Simulation summary

dhcp La in P63/mmc by LDA+SOC → density of states within about 0.2 eV of the Fermi energy 1.556 states/eV per atom
zinc-blende CdSe in F-43m by GW (G₀W₀@PBEsol) → theoretical E<sub>gap</sub> 1.21 eV [measured: band gap = 1.7 eV (sphalerite, 300 K, direct)]
Ca<sub>3</sub>AsCl<sub>3</sub> in Pm-3m by PET-MAD-S 1.6 (machine-learned potential) → bulk elastic modulus 39 GPa
AlH3 in R-3c, +0.75% biaxial strain in the (0001) plane by HSE06@PBE → theoretical E<sub>gap</sub> 3.61 eV [measured: unstrained AlH3 (R-3c): optical gap = 3.72 eV (powder, UV-vis diffuse reflectance absorption edge)]
HfTaC<sub>2</sub> in P-6m2 by LDA (remark: doubtful: it includes the strain energy of another functional's geometry) → ΔH<sub>f</sub> -0.58 eV atom⁻¹
anatase (TiO<sub>2</sub>), at a pressure of 1.5 GPa by LDA → wavenumber of the lowest-lying optical phonon at the Brillouin zone centre (negative if imaginary) 154.3 cm-1
WNb<sub>2</sub> in P-3m1 by GGA-PBEsol → density of states within about 0.2 eV of the Fermi energy 0.889 states/eV per atom, mean Fermi speed 5.034 10⁵ m/s, free-carrier plasma energy averaged over all directions 7.851 eV, ab-plane unscreened plasma frequency 7.770 eV, intraband plasma energy for polarisation parallel to the c axis 8.010 eV, directionally averaged resistivity–mean free path product 5.875 10⁻¹⁶ Ω m²
B<sub>2</sub>NAs in P-4m2, uniaxially strained by +1.5% along [110] by PET-OMat-S (machine-learned potential) → cell volume per atom 9.8 Å³ per atom
MgCdS<sub>2</sub> in P3m1, same cell size and shape as MgCdSe<sub>2</sub> by LDA → theoretical E<sub>gap</sub> 1.48 eV
wurtzite ZnS in P63mc, at 2.5 GPa by GGA-PBE → cell volume per atom 19.5 Å³ per atom [measured: ZnS (P63mc) at ambient pressure: volume = 19.81 Å³/atom (diffraction)]
LuAuGe in P6<sub>3</sub>mc, at a pressure of 12 GPa by GGA-PBEsol → unit cell dimension a 4.285 Å, lattice parameter c 6.699 Å, crystal density 13.86 g/cm^3, mean nearest-neighbour distance 2.638 Å, min. Lu–1NN distance 2.837 Å, maximum first-shell Lu–neighbour separation r<sub>max</sub> 3.349 Å [measured: LuAuGe (P63mc) at ambient pressure: a = 4.377, c = 7.117 Å (single crystal, 295 K, single-crystal X-ray diffraction)]
half-Heusler ScPdSb by PET-OMAD-S (machine-learned potential) → cell volume per atom 20.8 Å³ per atom